Calculated properties

When Rb$_{4}$K$_{2}$Xe$_{3}$Te$_{3}$ (space group I4/mmm) is calculated with HSE, the theoretical smallest valence-to-conduction band separation at the same k-point is 3.02 eV.
When Ho$_{3}$Os (space group Pnma) is calculated with r²SCAN, the mean atomic volume is 25.9 A^3/atom.
We ran r²SCAN on K2NpO4 (space group I4/mmm) and found that its ρ is 5.17 g/cm³, its E$_{compound}$ − E$_{competing}$ phases is -76 meV atom⁻¹ and its cohesive energy is 5.21 eV/atom.
When MgMn$_{4}$Ni$_{4}$Pt (space group R$\bar{3}$m) is calculated with r²SCAN, the ρ is 8.46 g/cm³, the E$_{compound}$ − E$_{competing}$ phases is 80 meV atom⁻¹, the cohesive energy is 4.23 eV/atom and the Fermi-level density of states is 0.44 per eV per atom.
When LiYPb (space group P6$_{3}$mc) is calculated with r²SCAN, the ρ is 7.02 g/cm³, the cohesive energy is 3.51 eV/atom and the Fermi-level density of states is 0.17 per eV per atom.
When SnSe (space group P6$_{3}$mc) is calculated with HSE, the theoretical band gap E$_{g}$ is 0.30 eV. Experiment gives SnSe (Pnma) a band gap of 0.88 eV (polycrystal, 95% dense, UV-Vis-NIR reflectance).
We ran HSE on anti-Ruddlesden-Popper Sr$_{4}$P$_{2}$O and found that its theoretical smallest valence-to-conduction band separation at the same k-point is 1.98 eV, its ρ is 3.87 g/cm³ and its E$_{compound}$ − E$_{competing}$ phases is -23 meV atom⁻¹.
We ran r²SCAN+rVV10 on LiH$_{5}$TeO$_{6}$ (space group P1) and found that its mean atomic volume is 8.7 A^3/atom.
When LiMn2F6 (space group P42nm) is calculated with r²SCAN+U, the ρ is 3.60 g/cm³.
When Tl2MnF6 (space group F-43m) is calculated with PBE+U, the total magnetic moment per atom is 0.00 μ_B/atom.
When KRu$_{2}$As$_{2}$ (space group I4/mmm) is calculated with r²SCAN+rVV10, the formation enthalpy is -0.46 eV/atom.
When YbPdAl2 (space group Cmcm) (no spin) is calculated with r²SCAN, the mean atomic volume is 19.0 A^3/atom.
We ran r²SCAN on HfNiIr$_{2}$ (space group P4/mmm) and found that its total magnetic moment per atom is 0.00 μ_B/atom.
When Mg2Ti2NbN5 (space group Pnma) is calculated with r²SCAN, the formation enthalpy is -1.57 eV/atom.
When CaCrF$_{4}$ (space group Fddd) is calculated with r²SCAN+U, the total magnetic moment per atom is 0.67 μ_B/atom.
When MnS$_{2}$ (space group P$\bar{3}$m1) (transition: Curie) is calculated with r²SCAN+rVV10 fit to orders, the Weiss temperature θ from a fit to spin-configuration energies is 155 K. When MnS2 (pyrite, Pa-3) is measured, the Curie-Weiss temperature is -600 K.
When LiAl(CO$_{3}$)$_{2}$ (space group R$\bar{3}$) is calculated with an optimally tuned hybrid, the theoretical band gap E$_{g}$ is 8.98 eV.
When EuRu$_{2}$Ge$_{2}$ (space group Fddd) is calculated with r²SCAN, the total magnetic moment per atom is 1.38 μ_B/atom.
When ZnWN$_{2}$ (space group P6$_{3}$/mmc) is calculated with r²SCAN, the bulk modulus B is 289 GPa.
We ran HSE on CaY2Te4 (space group C2/m) and found that its theoretical band gap E$_{g}$ is 1.53 eV.
When rock-salt SrTe (space group Fm-3m) is calculated with r²SCAN, the electronic part of the relative permittivity at the r²SCAN level is 5.31.
We ran r²SCAN on Tl$_{2}$GeS$_{3}$ (space group P$\bar{1}$) and found that its mean atomic volume is 27.9 A^3/atom.
We ran r²SCAN+U on Cu3CrF12 (space group R-3c) and found that its mean atomic volume is 11.0 A^3/atom.
When Tl$_{3}$Fe$_{3}$O$_{3}$(BO$_{3}$)$_{2}$ (space group P321) is calculated with r²SCAN (remark: the magnetic order is undecided), the total magnetic moment per atom is 0.00 μ_B/atom.
We ran r²SCAN on NaCd4As3 (space group R-3m) and found that its total magnetic moment per atom is 0.00 μ_B/atom.
When K$_{3}$CuGe$_{4}$ (space group Pmmn) is calculated with GGA-PBE, the total magnetic moment per atom is 0.00 μ_B/atom.
We ran r²SCAN+rVV10 on CsCu$_{2}$I$_{3}$ (space group F$\bar{4}$3m) and found that its ρ is 4.85 g/cm³, its E$_{compound}$ − E$_{competing}$ phases is 29 meV atom⁻¹ and its cohesive energy is 2.94 eV/atom. In the lab, CsCu2I3 (Cmcm) shows a density of 5.01 g/cm³ (single crystal).
We ran r²SCAN on Na2WTcO6 (space group P-1) and found that its ρ is 5.71 g/cm³, its E$_{compound}$ − E$_{competing}$ phases is 80 meV atom⁻¹ and its cohesive energy is 5.40 eV/atom.
We ran r²SCAN+rVV10 on NaC$_{9}$ (space group Cmmm) and found that its ρ is 2.04 g/cm³, its E$_{compound}$ − E$_{competing}$ phases is 34 meV atom⁻¹, its cohesive energy is 7.02 eV/atom and its Fermi-level density of states is 0.20 per eV per atom.
When BaSeO4 (space group Pnma) is calculated with r²SCAN, the mean atomic volume is 15.8 A^3/atom. Measurements on BaSeO4 (Pnma) find a volume of 15.63 Å³/atom (293 K, diffraction).
When LaCrS$_{3}$ (space group Pnma) is calculated with a study of an altermagnet's splitting in HSE06 (with r²SCAN's k-mesh correction) (remark: from a coarse k-mesh), the HSE06 mean altermagnetic band splitting is 0.049 eV.
When hexagonal FeInO$_{3}$ is calculated with r²SCAN+rVV10, the theoretical smallest valence-to-conduction band separation at the same k-point is 1.31 eV.